| Compound | Space group | Case | Functional | Volume [Å^3/atom] | expt. |
|---|---|---|---|---|---|
| rhombohedral NaBa2AgBr6 | R3 | - | MACE-MPA-0 (machine-learned potential) | 36.9 | - |
| Ga2Al4P3Bi3 | P-4m2 | - | LDA | 24.8 | - |
| Mn2FePd | Pmm2 | at 4 GPa | PET-OMat-S (machine-learned potential) | 11.7 | - |
| orthorhombic Co9Al2Ga | Immm | - | r2SCAN | 11.4 | - |
| monoclinic Ag2CdGeTe2Se2 | C2 | -0.75% biaxial strain in the (100) plane | LDA | 27.9 | - |
| B2PSb | R3m | +2% uniaxial strain along [11-20] | LDA | 14.6 | - |
| inverse perovskite Ti3InN | - | +1.5% uniaxial strain along [001] | LDA | 13.9 | - |
| hexagonal ScHfSnN | P-6m2 | - | BEEF-vdW | 17.0 | - |
| rhombohedral GdPb3 | R-3m | - | HSE06 | 28.9 | GdPb3 (Pm-3m): volume = 28.13 Å³/atom (diffraction) |
| Ta2V3Cr | R-3m | - | r2SCAN | 14.6 | - |
| rhombohedral Na2PtI6 | R-3 | +3% uniaxial strain along [11-20] | HSE06+D3(BJ) | 32.9 | - |
| monoclinic GaAl5P5As | Cm | +1% biaxial strain in the (001) plane | GFN1-xTB (tight binding) | 21.9 | - |
| hexagonal YTiB4 | P6/mmm | - | HSE06 | 10.0 | - |
| tetragonal MgZnSn2As4 | I-4 | - | PET-OMat-S (machine-learned potential) | 27.5 | - |
| D019 Ni3Sn | - | - | optPBE-vdW | 13.2 | volume = 12.89 Å³/atom (diffraction) |
| orthorhombic Hf3N4 | Pnma | - | r2SCAN | 12.1 | Hf3N4 (I-43d): volume = 10.75 Å³/atom (diffraction) |
| orthorhombic Al2Sn2Se3S | Fmm2 | -1.5% uniaxial strain along [010] | r2SCAN | 25.6 | - |
| tetragonal Zn2InPN4 | I-4 | - | AM05 | 11.6 | - |
| tetragonal CoRh2Pd | I-4m2 | - | SevenNet-l3i5 (machine-learned potential) | 13.9 | - |
| rhombohedral CB4Cl6O | R3m | - | LDA | 19.3 | volume = 22.69 Å³/atom (292 K, diffraction) |
| rhombohedral Cd2Zn3O5 | R3m | - | MACE-MPA-0 (machine-learned potential) | 14.1 | - |
| tetragonal Au2Cu3 | I4/mmm | at 12 GPa | r2SCAN | 13.0 | - |
| rhombohedral Pb3SnS3Se | R3m | - | HSE06 | 26.7 | - |
| cubic NaKTe | F-43m | - | AM05 | 39.5 | NaKTe (Pnma): volume = 33.78 Å³/atom (diffraction) |